{"compound": "ZrTeHCl", "space_group": "R3m", "method": "DD-RSH-CAM", "calculated energy band gap [eV]": 2.35}
{"compound": "Sr6GeO8", "space_group": "Fm-3m", "method": "r2SCAN", "enthalpy of formation [eV per atom]": -2.76}
{"compound": "Hf2ZrS6", "space_group": "Cm", "system": "under uniaxial strain of -1% in the [100] direction", "method": "SOGGA", "cell volume per atom [Å³ per atom]": 21.4}
{"compound": "Zn5Se3STe", "space_group": "Cm", "system": "biaxial ε∥ = -1%, (001) plane", "method": "r2SCAN0", "calculated energy band gap [eV]": 2.92}
{"compound": "MgHgS2", "space_group": "P-4m2", "method": "WC", "cell volume per atom [Å³ per atom]": 24.0}
{"compound": "In5P2As2Sb", "space_group": "I-4m2", "method": "PET-OMat-S (machine-learned potential)", "Hill-averaged shear modulus GH [GPa]": 24.76, "Hill Young's modulus EH [GPa]": 63.31, "C11 [GPa]": 85.71, "C12 [GPa]": 19.74, "C13 [GPa]": 37.24, "C33 [GPa]": 69.19}
{"compound": "SrLa2SnO6", "space_group": "R3", "method": "PBEsol", "remark": "doubtful", "harmonic mean of the directional hole effective masses [m₀]": 1.672}
{"compound": "Tl2PdHgF6", "space_group": "C2/m", "method": "PBEsol0", "calculated lowest direct bandgap [eV]": 3.777}
{"compound": "Na6In2As3P", "space_group": "Cm", "method": "HSE06", "calculated energy band gap [eV]": 1.14}
{"compound": "rock-salt CaO", "space_group": "Fm-3m", "system": "+1.5% uniaxial strain along [110]", "method": "PBEsol", "cell volume per atom [Å³ per atom]": 13.7, "experimental value": "unstrained CaO (Fm-3m): volume = 13.95 Å³/atom (298 K, diffraction)"}
{"compound": "Zr2Ni2Ga", "space_group": "Cmmm", "method": "vdW-DF3-opt2", "average DOS within approximately ±0.2 eV of the Fermi level [states/eV per atom]": 0.796}
{"compound": "Mg2NaInSe4", "space_group": "Cm", "method": "HSE06", "average distance from the Na site to its 4 nearest neighbors [Å]": 2.759}